{"formula": "Zn2SeTe", "sg": "P3m1", "xc": "DFT (PBE)", "θD^el [K]": 213.9}
{"formula": "filled skutterudite Ru4CeP12", "case": "8 GPa", "xc": "DFT-LDA", "lowest zone-center optical phonon frequency (negative if imaginary) [1/cm]": 97.29}
{"formula": "Pd2Fe", "sg": "P-3m1", "xc": "rVV10", "N(E) within ~0.2 eV of EF [states/eV per atom]": 0.835, "avg. Fermi velocity vF [10⁵ m/s]": 4.091, "degree of spin polarisation around EF [%]": -65.46, "highest spin moment of any atom [μB]": 3.017}
{"formula": "CaZnO2", "sg": "P-4m2", "case": "+1.5% biaxial strain in the (001) plane, other dimensions held", "xc": "MACE-MPA-0+D3(BJ) (machine-learned potential)", "energy difference ΔE with respect to the unstrained lattice [meV/atom]": 6.192, "avg. in-plane stress (+ = tension) [GPa]": 4.914}
{"formula": "rock-salt AlN", "experiment": "AlN (F-43m): smallest direct gap = 5.93 eV (film, spectroscopic ellipsometry)", "xc": "DFT-LDA", "computed minimum direct band gap [eV]": 5.635}
{"formula": "AuI", "sg": "P6_3mc", "experiment": "AuI (P42/ncm): volume = 32.48 Å³/atom (diffraction)", "xc": "DFT (PBE)", "mean atomic volume [Å³/atom]": 35.3}
{"formula": "NiIr2PtSi4", "sg": "Pm", "xc": "DFT (PBE)", "formation energy from the elements [eV atom⁻¹]": -0.66}
{"formula": "TiZrPb2O6", "sg": "P4mm", "case": "under uniaxial strain of +1.6% in the [100] direction", "xc": "hybrid DFT (HSE06)", "computed minimum direct band gap [eV]": 4.075}
{"formula": "MoWS4", "case": "ultrathin sheet", "xc": "hybrid DFT (HSE06)", "electron affinity χ [eV]": 3.86}
{"formula": "Mg2Pb", "sg": "Fm-3m", "case": "-1% uniaxial strain along [110]", "experiment": "unstrained Mg2Pb (Fm-3m): volume = 26.38 Å³/atom (293 K, diffraction)", "xc": "r²SCAN+D3(BJ)", "mean atomic volume [Å³/atom]": 26.1}
{"formula": "Ru2V3Nb3", "sg": "R3m", "xc": "vdW-DF-cx", "N(E) within ~0.2 eV of EF [states/eV per atom]": 0.656}
{"formula": "ZnCd2Se3", "sg": "I-4m2", "case": "+3% isotropic strain within the (001) plane", "xc": "DFT (r2SCAN)", "out-of-plane strain normal to (001) [%]": -4.149}
{"formula": "PdMnGe", "sg": "P-62m", "experiment": "volume = 15.17 Å³/atom (diffraction)", "xc": "MACE-MPA-0 (machine-learned potential)", "remark": "doubtful: it relaxed to a cell whose proportions differ from the given one's by over 8%", "mean atomic volume [Å³/atom]": 15.2}
{"formula": "BiSbSe3", "case": "ultrathin sheet", "xc": "MACE-MPA-0 (machine-learned potential)", "lowest zone-center optical phonon frequency (negative if imaginary) [1/cm]": 44.25}
{"formula": "B4 ZnO", "case": "+1.5% isotropic strain within the (0001) plane", "xc": "WC", "lowest zone-center optical phonon frequency (negative if imaginary) [1/cm]": 110.2}
{"formula": "Zr3SrBa2O9", "sg": "P4/mmm", "xc": "DFT (r2SCAN)", "average electron effective mass [mₑ]": 0.52}